First-principles data

La2O2(SO4) (C2/c) by hybrid DFT (HSE06) => Debye temp. 379 K; vs measured: Debye temperature 360 K (powder, calorimetric, common value for Y, La and Eu compounds, +/-50 K, heat-pulse calorimetry)
MnPS3 (manganese phosphorus trisulfide) (C2/m) by MS2 => cell parameter a 6.041 Å, cell length b 10.467 Å, cell parameter along the c axis 7.182 Å, unit cell parameter beta 106.01 °; vs measured: a = 6.077, b = 10.55, c = 6.805 Å (monoclinic layered, powder XRD, on the paper's own axes)
hexagonal La2O2S (P-3m1) by optB86b-vdW => cell parameter a 4.039 Å, cell parameter along the c axis 6.919 Å; vs measured: a = 4.051, c = 6.943 Å (hexagonal)
SrGa2O4 (strontium gallate) (P21/c) by PBE0 => cell parameter a 8.404 Å, cell length b 9.015 Å, cell parameter along the c axis 10.714 Å, unit cell parameter beta 94.12 °
perovskite europium manganite by rev-vdW-DF2 => cell parameter a 5.401 Å, cell length b 7.621 Å, cell parameter along the c axis 5.393 Å; vs measured: a = 5.866, b = 7.448, c = 5.34 Å (diffraction, on the paper's own axes)
Co3 S2 Sn2 (R-3m) by RPBE => total magnetic moment per atom 0.1 μ_B/atom; vs measured: saturation moment per atom 0.1243 μB (powder, magnetisation)
K2NiF4-type strontium orthotitanate by optB86b-vdW (remark: without LO-TO splitting) => ω_max(Γ) 551 cm⁻¹; vs measured: highest zone-centre phonon 578 cm⁻¹ (powder, Raman)
cubic zinc sulphide by hybrid DFT (HSE06) => average volume per atom 20 Å³/atom; vs measured: volume 19.09 Å³/atom (diffraction)
zinc-blende cadmium sulphide by B3LYP => incompressibility 53 GPa; vs measured: CdS (hexagonal, P63mc): bulk modulus 59 GPa (polycrystal, 293 K)
body-centered orthorhombic beryllium hydride by AM05 => average volume per atom 8 Å³/atom; vs measured: volume 8.09 Å³/atom (diffraction)
rhombohedral chromium tribromide by r2SCAN+D4 => average volume per atom 27 Å³/atom; vs measured: volume 25.74 Å³/atom (diffraction)
B12 Ga3 I1 K3 S12 Sm1 (P6322) by PBE0 => formation energy per atom -0.9 eV/atom
WOCl4 (tungsten oxytetrachloride) (I4) by r2SCAN+D4 (remark: the highest of several in any direction) => zone-centre longitudinal optic mode frequency 921 cm⁻¹
cubic Laves phase LaAl2 (Fd-3m) by DFT (r2SCAN) => formation energy per atom -0.5 eV/atom; vs measured: formation enthalpy -150.62 kJ/mol (298 K)
MgBr2 (magnesium bromide) (P-3m1) by RPBE => formation energy per atom -1.5 eV/atom; vs measured: formation enthalpy -517.4 kJ/mol (C6, trigonal, 298 K)
pyrite-type RuS2 (Pa-3) by BEEF-vdW => formation energy per atom -0.5 eV/atom; vs measured: formation enthalpy -47 kcal/mol (298 K)
rock-salt cobalt(II) oxide by rVV10 => formation energy per atom -0.8 eV/atom; vs measured: formation enthalpy -237.9 kJ/mol
Ca3Ga3TaSi2O14 (P321) by AM05 => cell parameter a 8.119 Å, cell parameter along the c axis 4.981 Å; vs measured: a = 8.098, c = 4.977 Å (single crystal, 100 K, single-crystal X-ray diffraction)
ilmenite cobalt(II) titanate by HSE06+D3 (remark: D3 may have made this false) => average volume per atom 10 Å³/atom; vs measured: volume 10.31 Å³/atom (diffraction)
ilmenite nickel(II) titanate (R-3) by HSE06+D3 (remark: D3 may have made this false) => high-frequency dielectric constant 5.11
alpha-potassium ytterbium tungstate by DFT (LDA) => formation energy per atom -2.7 eV/atom
Nb1 Ni3 (Pmmn) by r2SCAN+D3 => average volume per atom 12 Å³/atom; vs measured: volume 12.44 Å³/atom (diffraction)
Ni2Si (Pnma) by DFT (PBEsol) => average volume per atom 11 Å³/atom; vs measured: volume 10.92 Å³/atom (diffraction)
zinc-blende BP (F-43m) by BLYP => high-frequency dielectric constant 8.81; vs measured: electronic permittivity 7.8 (300 K)